{"formula": "Mg3Y3AuSi2", "sg": "P-62m", "xc": "HSE06 hybrid DFT", "remark": "doubtful: it includes the strain energy of another functional's geometry", "formation energy per atom [eV per atom]": -0.77}
{"formula": "TaRhNiAu", "sg": "I-4m2", "xc": "r²SCAN+rVV10", "density of states N(E) averaged over approximately EF ± 0.2 eV [states/eV per atom]": 0.373, "avg. Fermi velocity vF [10⁵ m/s]": 5.248}
{"formula": "ZrVC", "sg": "No. 12", "xc": "DFT-LDA", "remark": "doubtful: it includes the strain energy of another functional's geometry", "formation energy per atom [eV per atom]": -0.52}
{"formula": "AcAgOSe", "sg": "No. 129", "xc": "r2SCAN meta-GGA", "remark": "without LO-TO splitting", "top zone-centre optical mode [cm-1]": 425}
{"formula": "SrPtAgGe2", "sg": "No. 119", "xc": "PBEsol+U", "mean atomic volume [Å^3/atom]": 20.2}
{"formula": "V2GaN", "sg": "R-3m", "xc": "r²SCAN+D3(BJ)-ATM", "density of states N(E) averaged over approximately EF ± 0.2 eV [states/eV per atom]": 0.937, "avg. Fermi velocity vF [10⁵ m/s]": 3.191}
{"formula": "CuGaCl4", "sg": "No. 82", "xc": "PET-OMat-S (machine-learned potential)", "mean atomic volume [Å^3/atom]": 27.9, "measured": "CuGaCl4 (P-42c): volume 24.90 Å³/atom (288 K, diffraction)"}
{"formula": "ScAgTe2", "sg": "No. 160", "xc": "r2SCAN meta-GGA", "mean atomic volume [Å^3/atom]": 29.3}
{"formula": "rhombohedral BiFeO3", "sg": "No. 161", "case": "-1% axial strain in the [0001] direction", "xc": "HSE06 hybrid DFT", "computed lowest direct band-gap energy E_dir [eV]": 3.509, "largest atomic spin magnetic moment [μ_B]": 4.065, "measured": "unstrained BiFeO3 (perovskite, R3c): ordered moment 3.7 μB (for Fe, neutron diffraction)"}
{"formula": "Au3VTe4", "sg": "No. 215", "case": "using the Ag3VTe4 cell parameters", "xc": "HSE06 hybrid DFT", "average distance from each atom to its closest neighbor [Å]": 2.650, "⟨dNN⟩ (Au site, 4-fold coordination) [Å]": 2.747}
{"formula": "Rh2PtGa", "sg": "No. 123", "xc": "PET-OMat-S (machine-learned potential)", "mean atomic volume [Å^3/atom]": 14.6}
{"formula": "Li7TaO6", "sg": "No. 146", "case": "-1.2% (0001) biaxial strain", "xc": "GGA-PBEsol", "lowest zone-center optical phonon frequency (negative if imaginary) [cm-1]": 189.5, "average electronic part of the relative permittivity": 3.488, "directionally averaged long-wavelength refractive index": 1.868, "ne − no": 0.057}
{"formula": "Ag3Rh", "sg": "No. 194", "xc": "AM05", "remark": "doubtful: it includes the strain energy of another functional's geometry", "formation energy per atom [eV per atom]": 0.25}
{"formula": "pyrophanite (MnTiO3)", "sg": "No. 148", "xc": "GGA-PBEsol", "lowest zone-center optical phonon frequency (negative if imaginary) [cm-1]": 161.0}
{"formula": "ScSeCl", "sg": "No. 59", "xc": "AK13", "remark": "doubtful", "orientationally averaged effective hole mass (harmonic average) [m_e]": 0.760}
{"formula": "ScRu6P4", "sg": "P-6m2", "xc": "GGA-PBEsol", "density of states N(E) averaged over approximately EF ± 0.4 eV [states/eV per atom]": 0.467}